According to DFT-LDA, NiPdCo2Fe4 in P4mm has a DOS near EF (about ±0.2 eV) of 0.981 states/eV per atom, a spin polarization near the Fermi level of -68.71 % and a maximum local spin moment of 2.762 μ_B. At the r2SCAN+D4 level, CS14 in R-3m shows a hole effective mass (harmonic mean over directions) of 2.590 m0. At the BEEF-vdW level, Zr5BSn3 in P63/mcm shows a DOS near EF (about ±0.4 eV) of 0.605 states/eV per atom. According to HSE06 hybrid DFT, a sheet of ScGeBiTe4 (+0.5% biaxial strain in its plane) (remark: doubtful) has an electron affinity of 4.97 eV. According to HISS, CsCl-type RuV has a volume per atom of 13.0 Å³/atom. In the lab, it shows a volume of 13.37 Å³/atom (diffraction). According to DFT (PBEsol), rock salt NaF (-1.6% biaxial strain in the (001) plane) has an effective mass of electrons of 0.56 m0. At the MS1 level, PbRaCl6 in R-3 shows a calculated smallest valence-to-conduction band gap at the same k-point of 1.797 eV. According to MGGAC, Fe2Ir4Ni3 in C2/m (remark: not the ground state) has a net spin moment of 0.88 μ_B/atom. According to r2SCAN meta-GGA, NbTaN in Cm (+1.5% biaxial strain in the (001) plane) (remark: doubtful) has a total energy per atom referenced to zero strain of 8.771 meV atom⁻¹. According to DFT (PBEsol), AlGa6PSb6 in Imm2 has a formation energy of -0.15 eV atom⁻¹. At the M11-L level, Cr3Si-type PtTi3 (+2.25% shear strain between [110] and [001]) shows a DOS near EF (about ±0.2 eV) of 1.289 states/eV per atom. At the PET-MAD-S 1.6 (machine-learned potential) level, NbC in P63/mmc shows a polycrystalline shear modulus in the Voigt-Reuss-Hill approximation of 144.2 GPa, a Hill Young's modulus EH of 364.8 GPa, an energy relative to the rock-salt phase of -9.74 meV atom⁻¹, a Poisson's ratio from the Hill-averaged bulk and shear moduli of 0.265, a longitudinal acoustic velocity (polycrystalline average) of 7.651 km s⁻¹ and a vt (polycrystal) of 4.329 km s⁻¹. When NbC (Fm-3m) is measured, the shear modulus is 198 GPa (room-temperature experiment of Brown et al. 1966) and the Young's modulus is 580 GPa. When NbC (cubic, Fm-3m) is measured, the Poisson's ratio is 0.22 (293 K). At the SevenNet-0+D3(BJ) (machine-learned potential) level, CdSiCl6 in R-3 shows a B0 of 29 GPa. At the DFT (PBEsol) level, Mn2Fe3Tl4 in P-3m1 (at 12 GPa) shows a DOS near EF (about ±0.2 eV) of 0.613 states/eV per atom, a spin polarization near the Fermi level of -29.32 % and a maximum local spin moment of 3.042 μ_B. According to r2SCAN meta-GGA, AlGaRh2Ti2 in P-6m2 has a lattice parameter a of 4.392 Å, a c lattice constant of 5.233 Å, a mass density of 7.566 g cm⁻³ and a mean distance to the closest neighbouring atom of 2.554 Å. At the DFT (PBEsol) level, GaNb3C2 in P63/mmc shows a formation energy of -0.65 eV atom⁻¹. At the r2SCAN meta-GGA level, NiPt7Ge4 in C2/m (remark: doubtful: it includes the strain energy of another functional's geometry) shows a formation energy of -0.30 eV atom⁻¹. At the MACE-MPA-0+D3(BJ) (machine-learned potential) level, Zr2Hf2Se7Te in Pm (+0.75% uniaxial strain along [100]) shows a volume per atom of 25.1 Å³/atom. According to r2SCAN meta-GGA, Ag7PrO12 in Im-3 has a volume per atom of 12.1 Å³/atom. At the DFT (PBEsol) level, ordered Mg0.5Zn0.5S in P3m1 shows a volume per atom of 20.9 Å³/atom. At the HSE06 hybrid DFT level, MgF2 in Cmce shows a calculated energy band gap of 9.16 eV. As measured, MgF2 (P42/mnm) has a band gap of 12.2 eV. According to DFT (PBEsol), GaZnU in P63/mmc has a calculated energy band gap of 0.00 eV. According to DFT-LDA, BaSbAsO6 in P312 has a volume per atom of 14.3 Å³/atom. At the HSE06 hybrid DFT level, NiFeF6 in R-3 (at 4 GPa) shows a net spin moment of 0.75 μ_B/atom.